α-quartz O2Si in #154, under uniaxial strain of +1% in the [0001] direction by GGA-PBE => V/N 13.5 Å3/atom [expt.: unstrained O2Si (P3121): volume 12.58 Å³/atom (diffraction)]
InAlSb2 in P-4m2, -0.75% biaxial strain in the (001) plane by MACE-MPA-0 (machine-learned potential) => lowest Γ-point phonon frequency excluding acoustic modes (imaginary reported as negative) 53.40 cm^-1
La2P2TeZn in #187, +1.5% biaxial (0001) strain at constant perpendicular cell length by GGA-PBE => average nearest-neighbor distance 2.662 Å, shortest P–neighbor distance in the first coordination shell 2.226 Å, longest P–neighbour distance in the first coordination sphere 2.226 Å
spinel MgO4Rh2 in #227 by MACE-MPA-0 (machine-learned potential) => GH 35.34 GPa, VRH Young's modulus 98.52 GPa, C11 185.0 GPa, C12 139.9 GPa, C44 47.77 GPa